Computed values

tetragonal Cd4SSeTe2 (I-42m, tetragonal)
functional: r2SCAN
heat of formation: -0.65 eV per atom

wurtzite ZnTe (P6_3mc, hexagonal), +0.75% isotropic strain within the (10-10) plane
functional: r²SCAN+D3(BJ)
computed direct band gap: 1.815 eV
observed: ZnTe (P63mc): band gap 2.3 eV (nanostructure, micro-photoluminescence of single nanowires at room temperature)

monoclinic Mg2Zn3Se3Te2 (Cm, monoclinic)
functional: PBEsol
electron effective mass: 0.12 m_e

tetragonal Ba2SrRuS6 (I4/m, tetragonal)
functional: r2SCAN
remark: without LO-TO splitting
ω_max(Γ): 373 cm-1

tetragonal Y2NBi (P4/nmm, tetragonal)
functional: r2SCAN
remark: without LO-TO splitting
ω_max(Γ): 505 cm-1

orthorhombic Mg4MnSe2Te3 (Imm2, orthorhombic)
functional: vdW-DF2
remark: not the ground state; doubtful
directionally averaged hole effective mass (harmonic mean): 0.513 m_e

delta-Pd2Al3, at a pressure of 3 GPa
functional: optB88-vdW
lowest Γ-point phonon frequency excluding acoustic modes (imaginary reported as negative): 135.6 cm-1

monoclinic VP4 (C2/c, monoclinic)
functional: HISS
volume: 15.2 Å³/atom

orthorhombic Cs2Li2HfSe4 (C222, orthorhombic)
functional: r2SCAN
electron effective mass: 0.97 m_e

wolframite-type NiMoO4 (P2/c, monoclinic)
functional: PBEsol
remark: not the ground state
net magnetization: 0.33 Bohr magnetons per atom

Ga2AlBAs4 (R3m)
functional: r²SCAN+D3(BJ)
directionally averaged hole effective mass (harmonic mean): 0.142 m_e

orthorhombic NaAlH4 (Cmcm, orthorhombic)
functional: PBEsol
Voigt–Reuss–Hill shear modulus: 7.13 GPa
Young's modulus (Voigt–Reuss–Hill average): 18.45 GPa
ν (Hill average): 0.293
longitudinal wave speed cL in a polycrystal: 4.567 km s⁻¹
isotropic aggregate VS: 2.470 km s⁻¹